Calculated properties

SiO2 in P6422; rigid-ion Morse (force field); volume 14 A^3/atom [experiment: volume = 13.23 Å³/atom (diffraction)]
α-Na2MgPb; DFT (PBE); volume 29 A^3/atom [experiment: volume = 28.75 Å³/atom (293 K, diffraction)]
Si6CSn2Ge3 in Cm, no. 8; DFT (PBE); volume 21 A^3/atom
Ru2FeSi in Fm-3m, no. 225; DFT (PBEsol); volume 13 A^3/atom
TaNbCN in R3m, no. 160; DFT (PBE); volume 11 A^3/atom
ordered NiS0.5Se0.5 in P-6m2, no. 187; PET-OMat-S (machine-learned potential); volume 14 A^3/atom
In3AsSb2 in Cmc2_1, no. 36; DFT (PBE); volume 28 A^3/atom
Ta2VC3 in Immm, no. 71; SevenNet-0 (machine-learned potential); volume 11 A^3/atom
InAlO3 in Cm; DFT-LDA; volume 11 A^3/atom
ZrSnS4 in P2/m, no. 10; MACE-MPA-0+D3(BJ) (machine-learned potential); volume 22 A^3/atom
ordered NiSi0.25Ge0.75 in Pm, no. 6; PET-OMat-S (machine-learned potential); volume 13 A^3/atom
Ni4SiGeO8 in F-43m, no. 216; DFT-LDA; volume 9 A^3/atom
Rb4AlGa3O8 in P-4m2; DFT (PBEsol); volume 18 A^3/atom
ordered InSe0.5S0.5 in P6_3mc, no. 186; PBE+D3(BJ); volume 28 A^3/atom
NiAl3 in C2/m, no. 12; DFT (PBEsol); volume 14 A^3/atom
Pt3Ag2 in C2/m, no. 12; DFT (PBEsol); volume 16 A^3/atom
AlIn2GaAsP3 in Cm; DFT (PBEsol); volume 23 A^3/atom
Ni2GaSb in Pmn21; SevenNet-0 (machine-learned potential) (remark: doubtful: it relaxed to a cell whose proportions differ from the given one's by over 8%); volume 15 A^3/atom
ordered In0.5Al1.5O3 in R3, no. 146; r2SCAN meta-GGA; volume 9 A^3/atom
YBiV2O8 in I-4m2, no. 119; AM05; volume 14 A^3/atom
PdPtS2 in I4122; revTPSS; volume 19 A^3/atom
Zr2NbN3 in P-3m1, no. 164; DFT (PBEsol); volume 11 A^3/atom
K in Fm-3m; DFT (PBE); volume 73 A^3/atom [experiment: K (Im-3m): volume = 75.62 Å³/atom (diffraction)]
ordered Ga0.6Al0.4N in Cm, no. 8; DFT (PBEsol); volume 11 A^3/atom